First-principles data

With r2SCAN, we obtain for Sc2InN3 (P-3m1, No. 164) a V/N of 11.8 Å^3/atom.
With r²SCAN+rVV10, we obtain for Mg2Sc2Se5 (P-1, No. 2) a V/N of 22.5 Å^3/atom.
Experimentally, LiCrSi2O6 (C2/c) has a volume of 10.15 Å³/atom (335 K, diffraction). With r²SCAN+U+rVV10, we obtain for high-temperature clinopyroxene LiCrSi2O6 a V/N of 10.1 Å^3/atom.
With r²SCAN+rVV10, we obtain for AcSbS3 (Pnma, No. 62) (without spin polarization) a V/N of 24.5 Å^3/atom.
With r2SCAN, we obtain for BaGa2GeTe5 (Pc) a V/N of 35.3 Å^3/atom.
With r2SCAN, we obtain for Cr2MoO7 (Cm) a V/N of 11.8 Å^3/atom.
With r²SCAN+rVV10, we obtain for CuHfSnO5 (Cmc21, No. 36) a V/N of 13.1 Å^3/atom.
With r2SCAN, we obtain for AgPtAuO2 (P-3m1, No. 164) a V/N of 14.5 Å^3/atom.
With r2SCAN, we obtain for NaReSiO6 (P-1, No. 2) a V/N of 14.8 Å^3/atom.
With r²SCAN+U, we obtain for GaV2O4 (Cm, No. 8) a V/N of 10.5 Å^3/atom.
Calculations on AlZrMoS5 (Pca21) with r²SCAN+rVV10 yield a V/N of 20.8 Å^3/atom.
Calculations on cubic double perovskite Sr2CrRuO6 with r2SCAN yield a V/N of 11.7 Å^3/atom.
With r2SCAN, we obtain for Li2AgAsS4 (I-4, No. 82) a V/N of 21.3 Å^3/atom.
Calculations on Cu2NiO3 (C2/m) with r²SCAN+U yield a V/N of 9.7 Å^3/atom.
Calculations on ZrCoNi2P (Pmma, No. 51) with r²SCAN+rVV10 yield a V/N of 13.0 Å^3/atom.
With r2SCAN, we obtain for Ag2HfIrO5 (C2/m, No. 12) a V/N of 13.0 Å^3/atom.
With r2SCAN, we obtain for Pt3Ga2As (Pnma) a V/N of 16.3 Å^3/atom.
With r2SCAN, we obtain for FeNiSbAs (P21/m, No. 11) a V/N of 16.0 Å^3/atom.
With r²SCAN+U+rVV10, we obtain for CoSnF4 (I4/mcm) a V/N of 13.8 Å^3/atom.
With r2SCAN, we obtain for Co2MnO5(OH) (P1, No. 1) a V/N of 9.6 Å^3/atom.
Calculations on Mg2MnAl2 (I4/mmm, No. 139) with r2SCAN yield a V/N of 17.4 Å^3/atom.
Calculations on KLiNb2O4 (P-3m1, No. 164) with r²SCAN+rVV10 yield a V/N of 10.9 Å^3/atom.
With r2SCAN, we obtain for Mn3FeGe3 (P4/nmm, No. 129) a V/N of 15.0 Å^3/atom.
Calculations on Ge2WO5 (Pbcn, No. 60) with r2SCAN yield a V/N of 14.4 Å^3/atom.